Computed values

According to HSE06@PBE, ZnCdMgS3 (P3m1) has a theoretical smallest valence-to-conduction band gap at the same k-point of 2.563 eV.
According to HSE06@PBE, ZnMgO2 (R-3m) (-0.5% biaxial strain in the (0001) plane) has a theoretical VBM–CBM gap of 4.8 eV. In experiments on Mg0.5Zn0.5O (alloy), the band gap is 4.5 eV (film).
According to DFT-PBE, Mn2LiNaS4 (Pm) has an average distance from the S site to the atoms in its nearest-neighbour shell of 2.565 angstrom.
According to SevenNet-0 (machine-learned potential), Al2BiLaO6 (I-42m) has a formation enthalpy of -2.7 eV/atom.
According to DFT-PBEsol, InAg2Au (P3m1) (remark: doubtful) has a total DOS at the Fermi energy of 0.259 states/eV per atom and a ⟨vF⟩ of 9.299 10⁵ m/s.
At the DFT-PBE level, SnHfSr2O6 (Fm-3m) (at 6 GPa) (remark: without LO-TO splitting) shows a top zone-centre optical mode of 855 cm-1.
At the MACE-MPA-0 (machine-learned potential) level, MnRuCo2Pt2Ni2 (P4/mmm) (remark: without LO-TO splitting) shows a top zone-centre optical mode of 250 cm-1.
At the DFT-PBEsol level, PbSi3C2Ge2 (R3m) shows an average volume per atom of 16 Å³/atom.
At the HSE06@PBE level, CdCaF4 (R-3m) (+1.5% biaxial strain in the (10-10) plane) shows a theoretical VBM–CBM gap of 6.2 eV.
At the DFT-PBE level, TiHfSn2O6 (I4mm) (remark: doubtful: it includes the strain energy of another functional's geometry) shows a formation enthalpy of -2.3 eV/atom.
According to PW91, AlBi2LaO6 (R3) has an average volume per atom of 15 Å³/atom.
At the DFT-PBEsol level, Fe3Ge (Fm-3m) shows a density of states within about 0.2 eV of the Fermi energy of 0.830 states/eV per atom, a ⟨vF⟩ of 2.946 10⁵ m/s, a degree of spin polarisation around EF of -18.69 % and a maximum local spin moment of 2.566 μB. In experiments on Fe3Ge (Pm-3m), the ordered moment is 2.2 μB (for Fe, magnetization and Mossbauer spectroscopy).
At the DFT (LDA) level, hcp thallium shows a ρλ figure of merit for c-axis transport of 8.353 10⁻¹⁶ Ω m².
According to PET-OMat-S (machine-learned potential), AlGa4P5 (Imm2) (-1.2% biaxial strain in the (001) plane) has a strain-induced change in total energy of 2.460 meV atom⁻¹ and an average in-plane stress (σxx + σyy)/2 (tensile > 0) of -1.597 GPa.
According to PBE+D3(BJ), a nanosheet of zinc chloride (+2% biaxial strain in its plane) has an ionization potential (IP) of 8.0 eV.
According to DFT-PBEsol, AuCu3-type In3Sc (Pm-3m) has a longitudinal acoustic velocity (polycrystalline average) of 3.733 km/s, a transverse sound velocity vt of the polycrystalline aggregate of 1.925 km/s and a θD^el of 228.8 K.
According to DFT (LDA), Pd4SiGe3 (Pm) has a density of states within about 0.2 eV of the Fermi energy of 0.246 states/eV per atom.
At the DFT-PBEsol level, SnCu2Ag (R3m) (at 4 GPa) shows a density of states within about 0.2 eV of the Fermi energy of 0.213 states/eV per atom.
At the DFT-PBEsol level, fluorite-type In2Pt (remark: without LO-TO splitting) shows a top zone-centre optical mode of 139 cm-1.
At the DFT-PBEsol level, ZnMg5S6 (P4/mmm) shows a formation enthalpy of -1.3 eV/atom.
According to MACE-MPA-0 (machine-learned potential), RuTaN2 (P-6) has an average volume per atom of 11 Å³/atom.
According to PBE0, AlScBi2O6 (P4/mmm) has a theoretical VBM–CBM gap of 2.4 eV.
According to DFT (r2SCAN), Pt4GeSi3 (Cmc2_1) (+1% biaxial strain in the (001) plane, other dimensions held) has an average nearest-neighbor distance of 2.431 angstrom, a shortest bond length from Pt to its first coordination sphere of 2.412 angstrom and a first-shell Pt bond distance (max.) of 3.078 angstrom.
According to PBE0@PBE, YAlO3 (R-3c) has a theoretical smallest valence-to-conduction band gap at the same k-point of 7.814 eV.
At the DFT-PBE level, Zn3SSeTe (P3m1) (-1.5% biaxial strain in the (11-20) plane) shows an electron effective mass of 0.11 m₀.
At the DFT-PBE level, Cd2STe (P-4m2) (+1.5% biaxial strain in the (110) plane, other dimensions held) shows a strain-induced change in total energy of 3.100 meV atom⁻¹ and an average in-plane stress (σxx + σyy)/2 (tensile > 0) of 1.284 GPa.
At the AM05 level, SnTiPb2O6 (P4/mmm) (remark: doubtful) shows an electron effective mass of 0.69 m₀.
At the rSCAN level, TiKSe2 (R3m) shows a magnetic moment of 0.2 μB/atom.
At the DFT-PBE level, lithium bismuthide (P6_3/mmc) (-0.8% uniaxial strain along [0001]) shows a lowest optical phonon frequency at Γ (imaginary shown as negative) of 38.25 cm-1.
According to PET-MAD-S 1.6 (machine-learned potential), TiNb2TaC4 (P2/m) (+1.6% biaxial strain in the (010) plane) has a strain-induced change in total energy of 8.504 meV atom⁻¹ and an average in-plane stress (σxx + σyy)/2 (tensile > 0) of 7.578 GPa.
At the DFT (r2SCAN) level, 2H-gallium phosphide shows an average volume per atom of 21 Å³/atom. Measurements on GaP (F-43m) find a volume of 20.24 Å³/atom (diffraction).
At the DFT (r2SCAN) level, α-ferric oxide (spins ferromagnetic) shows a magnetic moment of 2.0 μB/atom. Experimentally, Fe2O3 (α (hematite), R-3c) has a saturation moment per atom of 0.002 μB (in a saturating field, along perpendicular to [111], weak ferromagnetic moment of canted antiferromagnet).